Ru<sub>4</sub>Co [R-3m, No. 166], (0001) biaxial strain, ε = -1.2% by PBE -> calculated band gap 0.00 eV
ordered InAs<sub>0.25</sub>Sb<sub>0.75</sub> [P3m1, No. 156], same cell size and shape as Ga<sub>4</sub>AsSb<sub>3</sub> by PBE -> calculated band gap 0.00 eV
TaNbO<sub>5</sub> [P2<sub>1</sub>/m, No. 11], (001) biaxial strain, ε = -0.8% by HSE06@PBE -> calculated band gap 4.03 eV
AgBiPCl, isolated sheet by PBEsol -> calculated band gap 0.00 eV
CO<sub>2</sub> [Pna2<sub>1</sub>, No. 33] by rSCAN -> calculated band gap 8.18 eV
Sb2Se3, sheet, -1% biaxial strain in its plane by HSE06 -> calculated band gap 1.26 eV
osbornite (TiN), under uniaxial strain of -0.75% in the [111] direction by revPBE -> calculated band gap 0.00 eV; vs observed: unstrained TiN (rock-salt (B1), Fm-3m): band gap = 0 eV (a metal, no gap)
NiBr<sub>2</sub> [R-3m, No. 166] by r2SCAN -> calculated band gap 1.67 eV; vs observed: band gap = 3.5 eV (single crystal, 100 K, photoconductivity)